At the rVV10 level, CaBa2Br6 (R-3m) (remark: doubtful) shows a hole mass (harmonic mean over directions) of 1.684 m_e.

At the r²SCAN level, CdZn5S6 (R3m) (remark: without LO-TO splitting) shows a highest zone-center phonon of 347 cm-1.

At the DSH level, copper silver aluminum sulfide (Cu2AgAl3S6) (#5) shows a calculated band gap of 3.29 eV.

At the TM level, BeCN2 (#119) shows a volume of 9.4 Å³/atom.

According to PET-OMAD-S+D3(BJ) (machine-learned potential), Na2BaSiSe4 (#121) has a formation energy of -1.16 eV/atom.

According to PET-OMat-S+D3(BJ) (machine-learned potential), cesium barium antimonide (CsBaSb) (#129) (remark: without LO-TO splitting) has a highest zone-center phonon of 108 cm-1.

At the r²SCAN level, K2AsBr5 (#5) (on the lattice of K2SbBr5) shows a mean distance to the nearest neighbour of 2.756 Å and a mean distance from the As site to its 5 nearest neighbours of 2.613 Å.

According to GGA-PBEsol, ordered Cd0.75Zn0.25O (#6) (+1.8% shear strain between [001] and [010]) has a lowest optical phonon at the zone centre (negative if imaginary) of 46.70 cm⁻¹.

At the PBEsol+DMFT level, vanadium nickel silicide (VNi2Si2) (#139) shows a largest lasting moment of a d shell in the paramagnet of 0.730 μB, a largest instantaneous moment of a d shell of 2.044 μB and a mass enhancement of the quasiparticles of 1.643.

According to r²SCAN, ordered GeS0.25Se0.25Te0.5 (#160) has a density of 4.809 g/cm³, a mean distance to the nearest neighbour of 2.576 Å, a lattice constant a of 4.948 Å, a lattice constant c of 32.09 Å and a mean distance from the Ge site to its 4 nearest neighbours of 2.788 Å.

According to r²SCAN, Rh3Si (P4/mmm) has a magnetic moment of 0.44 μB/atom.

According to GGA-PBEsol, NbCrCo intermetallic (#74) has a density of states within about 0.2 eV of the Fermi level of 1.365 states/eV per atom.

At the GGA-PBEsol level, thallium copper niobium sulfide (TlCu2NbS4) (#40) shows a volume of 22.1 Å³/atom.

At the vdW-DF2 level, Ti2CSi (#44) shows a volume of 13.0 Å³/atom.

According to vdW-DF2, IrAsTe (#198) has a volume of 22.6 Å³/atom.

According to HSE, MgScNO (#123) has a formation energy of -2.41 eV/atom.

At the GGA-PBEsol level, ZrGeO4 (#65) (+0.75% biaxial strain in the (001) plane) shows a volume of 11.2 Å³/atom. Experimentally, unstrained ZrGeO4 (I41/a) has a volume of 10.41 Å³/atom (diffraction).

At the rVV10 level, ordered MoSe1.5Te0.5 (#187) shows an elastic constant C13 of 14.23 GPa, an elastic constant C33 of 53.96 GPa, an elastic constant C44 of 14.21 GPa and a Poisson's ratio (Hill average) of 0.240.

At the GGA-PBEsol level, η-AuSn4 (#68) (-0.8% uniaxial strain along [100]) shows a lowest optical phonon at the zone centre (negative if imaginary) of 32.01 cm⁻¹.

At the PET-MAD-S 1.6 (machine-learned potential) level, B4P3Sb (#38) (+1.5% uniaxial strain along [001], other dimensions held) shows an energy relative to the unstrained cell of 2.610 meV/atom and a uniaxial stress, positive in tension of 4.213 GPa.

According to TASK, strontium hafnium oxide (SrHfO3) (#63) has a calculated band gap of 5.37 eV. When SrHfO3 (cubic perovskite, Pm-3m) is measured, the band gap is 6.1 eV.

According to HISS, ordered AuGaS1.5Se0.5 (#5) has a calculated smallest direct gap of 2.092 eV and a hole mass (harmonic mean over directions) of 0.476 m_e.

At the r2SCAN+D3(BJ) level, SeOCl2 (#11) (remark: without LO-TO splitting) shows a highest zone-center phonon of 980 cm-1.

According to PBE0, AlBP2 (#160) (at 6 GPa) has a calculated smallest direct gap of 3.215 eV.